Simulation summary

## CuZnBS$_3$ (space group C222$_1$, No. 20)
HSEsol results
mean atomic volume: 15.5 Å3/atom

## CuMn$_2$F$_6$ (space group P2$_1$/c, No. 14)
r²SCAN+U results
ρ: 4.22 g cm⁻³
ΔE vs. competing phases: 2 meV atom⁻¹

## TiMoF$_6$ (space group P2$_1$/c, No. 14)
r²SCAN+U results
ρ: 3.90 g cm⁻³
ΔE vs. competing phases: 1 meV atom⁻¹

## BiSb$_2$O$_4$Cl (space group P4/mmm, No. 123)
r²SCAN+rVV10 results
mean atomic volume: 16.1 Å3/atom

## TaBe$_2$C$_2$ (space group P-3m1, No. 164), no spin
DFT-r2SCAN results
formation energy from the elements: -0.43 eV/atom

## CsNaRe$_2$O$_8$ (space group P-3m1, No. 164)
DD-r²SCANH with spin-orbit coupling results
theoretical energy gap: 8.67 eV

## Zr$_5$RuSb$_3$ (space group P6$_3$/mcm, No. 193)
r²SCAN+rVV10 results
formation energy from the elements: -0.74 eV/atom

## KMn$_5$O$_{10}$ (space group P2$_1$/c, No. 14)
r²SCAN+U results
remark: the magnetic order is undecided
maximum atomic magnetic moment μ$_{max}$: 3.26 μB
magnetization: 0.79 T

## BaHg2In (space group Fm-3m)
DFT-r2SCAN results
mean atomic volume: 29.4 Å3/atom

## ThOS (space group P4/nmm, No. 129)
DFT-HSE06 results
theoretical smallest valence-to-conduction band separation at the same k-point: 2.00 eV
experiment: band gap 2.22 eV (single crystal, single-crystal optical absorption)

## GdAgSb$_2$ (space group P4/nmm, No. 129)
DFT-r2SCAN results
maximum atomic magnetic moment μ$_{max}$: 7.08 μB
magnetization: 0.00 T
magnitude of the spin polarization at the Fermi level: 0.0 %
energy advantage of parallel spin alignment over the best alternative arrangement: -6 meV per magnetic atom

## NaCl-type InTe
r²SCAN+rVV10 results
ρ: 6.77 g cm⁻³
cohesive energy of the solid: 2.95 eV/atom
electronic DOS g(E$_F$): 0.476 per eV per atom
experiment: InTe (I4/mcm): density 6.29 g/cm³ (298 K)

## Yb2NiGe (space group Amm2)
DFT-PBE results
magnetization M: 0.00 μ_B/atom

## Na$_2$TeI$_6$ (space group P-31m, No. 162)
HSE06 with spin-orbit coupling results
difference between the direct and fundamental band gaps (HSE06+SOC): 0.00 eV
HSE06 band gap reduction due to spin-orbit coupling: 0.54 eV

## Ag$_3$BiS$_3$ (space group R3c, No. 161)
DFT-r2SCAN results
G: 10 GPa
Young's modulus: 27 GPa

## Li$_2$Te (space group P4/nmm, No. 129)
DFT-PBE results
magnetization M: 0.00 μ_B/atom

## VO(PO$_4$) (space group P4/n, No. 85)
DFT-HSE06 results
theoretical smallest valence-to-conduction band separation at the same k-point: 3.37 eV

## Li$_6$Rh$_2$Sn (space group P6/mmm, No. 191)
DFT-r2SCAN results
formation energy from the elements: -0.25 eV/atom

## Ca3Cr2Si3O12 (space group Ia-3d)
r²SCAN+U results
maximum atomic magnetic moment μ$_{max}$: 2.46 μB
magnetization: 0.00 T
energy advantage of parallel spin alignment over the best alternative arrangement: -1 meV per magnetic atom

## SrCa2Br6 (space group R-3)
evGW0 results
theoretical energy gap: 7.50 eV

## Cs$_2$Cr$_3$S$_4$ (space group Cm, No. 8)
r²SCAN+rVV10 results
ρ: 3.85 g cm⁻³
cohesive energy of the solid: 3.91 eV/atom

## Pr$_2$ScMoO$_6$ (space group P2$_1$/c, No. 14)
DFT-r2SCAN results
ρ: 6.55 g cm⁻³
ΔE vs. competing phases: 52 meV atom⁻¹

## V4C3H2 (space group R-3m)
DFT-r2SCAN results
theoretical energy gap: 0.00 eV

## LaRh$_5$Si$_3$ (space group Cmcm, No. 63)
DFT-r2SCAN results
formation energy from the elements: -0.89 eV/atom